Calculated properties

When substitutional C on the N site (C_N) (site 3 of 6) in InGa4YN6 [No. 156] (1 in 18) is calculated with PBE (remark: doubtful: it includes the strain energy of another functional's geometry), the substitution energy E_sub is 2.92 eV.

We ran LDA on the (100) surface of Sc5AlN6 [C2/m] (20.1 Å film) and found that its E_vac − E_VBM is 3.77 eV.

We ran PBE on a neutral Hf vacancy in Hf2CN [R-3m] (28-atom cell) and found that its near-Fermi-level density of states (DOS, window half-width ≈ 0.4 eV) is 0.154 states/eV per atom.

When the Cs2FI (1 0 0) surface [No. 127] (13.1 Å film) is calculated with HSE06, the calculated lowest direct bandgap is 3.274 eV.

We ran PBEsol on MgGaAlO4 [Imma] and found that its lattice constant a is 5.780 Å, its b-axis length is 5.858 Å and its unit-cell edge length c is 8.255 Å.

When the C54 titanium disilicide (1 0 0) surface [No. 70] (7.2 Å film) is calculated with r2SCAN, the near-Fermi-level density of states (DOS, window half-width ≈ 0.2 eV) is 0.598 states/eV per atom.

When a neutral Sb vacancy defect (Vac_Sb) in Zr2Co2PSb [No. 160] (24-atom cell, from the pure elements) is calculated with PET-OMat-S (machine-learned potential), the defect formation energy is 4.89 eV.

We ran MACE-MPA-0 (machine-learned potential) on YSc4N5 [No. 12] and found that its Voigt–Reuss–Hill shear modulus is 148.1 GPa and its Hill-averaged Young's modulus is 348.4 GPa.

We ran PET-OMat-S (machine-learned potential) on Cs2PbGeBr6 [No. 225] and found that its volume is 39.2 A^3/atom.

We ran HSEsol on the ordered In0.5Ga0.5S (1 0 0) surface [No. 31] (5.7 Å film) and found that its calculated energy band gap is 1.34 eV.

When the B2 cobalt monoaluminide (1 1 0) surface (8.0 Å film) is calculated with PBEsol, the average nearest-neighbor distance is 2.413 Å, the film thickness measured between the outermost atomic centers is 6.187 Å and the shortest interatomic distance is 2.382 Å.

When a neutral N vacancy defect (Vac_N) (next to 6 Sc) in YSc2N3 [No. 164] (24-atom cell, from the pure elements) is calculated with PBE (remark: doubtful: it includes the strain energy of another functional's geometry), the defect formation energy is 3.38 eV.

We ran PBE on substitutional Ag on the Ni site (Ag_Ni) in RhPtNiAl3 [No. 5] (1 in 4) and found that its near-Fermi-level density of states (DOS, window half-width ≈ 0.4 eV) is 0.431 states/eV per atom.

When Ba2SrCl6 [No. 189] is calculated with MACE-MPA-0 (machine-learned potential), the volume is 28.8 A^3/atom.

We ran HSE06@PBE on a neutral Mg self-interstitial (Mg_i) in Na2MgSiO4 [No. 7] (32-atom cell) and found that its calculated widest DOS gap near the Fermi level E_F is 4.149 eV and its calculated HOMO-LUMO energy gap ΔE_HL is 1.192 eV.

When the (11-20) surface of delta-WN [P-6m2] (5.7 Å film) is calculated with PBE, the near-Fermi-level density of states (DOS, window half-width ≈ 0.2 eV) is 0.329 states/eV per atom.

We ran PBE on substitutional Ti on the Hf site (Ti_Hf) in MoSi2-type Hf2Cu (1 in 18) and found that its lattice constant a is 3.174 Å, its unit-cell edge length c is 11.17 Å, its avg. dopant–NN distance (12 neighbors) is 2.992 Å and its per-atom volume change ΔV/V_0 is -0.955 %.

We ran MACE-MPA-0 (machine-learned potential) on SrCaHfRuO6 [No. 82] and found that its enthalpy of formation is -2.72 eV/atom.

When CoNi [No. 59] is calculated with MACE-MPA-0 (machine-learned potential), the volume is 10.9 A^3/atom.

When a neutral Ti vacancy defect (Vac_Ti) in TiZr2N3 [No. 164] (24-atom cell, from the pure elements) is calculated with MACE-MPA-0 (machine-learned potential), the defect formation energy is 3.31 eV.

We ran HSE06@PBE on a neutral As-on-P antisite (As_P) in In2Ga2As3P [No. 42] (under -1% of biaxial strain in the (010) plane ({100} on the underlying tetragonal axes), 32-atom cell) and found that its calculated widest DOS gap near the Fermi level E_F is 0.800 eV and its calculated HOMO-LUMO energy gap ΔE_HL is 0.800 eV.

When MgCdZn2S4 [No. 156] is calculated with PET-OMat-S (machine-learned potential), the volume is 22.4 A^3/atom.

We ran r2SCAN on substitutional Cu on the Pt site (Cu_Pt) in PtS-type platinous oxide (1 in 16) and found that its substitution energy E_sub is -1.35 eV.

We ran PBE+D3(BJ) on a two-dimensional structure of tantalum(IV) telluride [No. 194] (3 layers) and found that its near-Fermi-level density of states (DOS, window half-width ≈ 0.2 eV) is 0.828 states/eV per atom.

When Ag2Mg4Ga2Se7S [Pm] is calculated with PET-MAD-S 1.6 (machine-learned potential), the volume is 25.2 A^3/atom.

We ran LDA on a two-dimensional structure of LiTa2S4 [No. 164] (1 layer) (remark: doubtful: it includes the strain energy of another functional's geometry) and found that its enthalpy of formation is -1.37 eV/atom.

We ran PET-OMAD-S (machine-learned potential) on ordered Sc0.8Al0.2N [No. 12] and found that its volume is 10.6 A^3/atom.

We ran PET-OMat-S (machine-learned potential) on the (11-20) surface of wurtzite AlN [P63mc] (9.4 Å film) and found that its surface formation energy is 2.26 J m-2.

When SnO2 (rutile, P42/mnm) is measured, the ionisation energy is 8.5 eV. When a two-dimensional structure of tin(IV) oxide [No. 164] (3 layers) is calculated with r²SCAN+D3(BJ), the E_vac − E_VBM is 8.66 eV.

When a neutral interstitial H atom (H_i) in RuPdSi4 [No. 166] (24-atom cell, from the pure elements) is calculated with PET-OMAD-S (machine-learned potential) (remark: doubtful: it relaxed to a cell whose proportions differ from the given one's by over 8%), the defect formation energy is 0.49 eV.

We ran PBE on HfTi2 [No. 12] (remark: doubtful: it includes the strain energy of another functional's geometry) and found that its enthalpy of formation is 0.08 eV/atom.

We ran LDA on NbWS3Se [No. 8] (remark: doubtful: it includes the strain energy of another functional's geometry) and found that its enthalpy of formation is -1.00 eV/atom.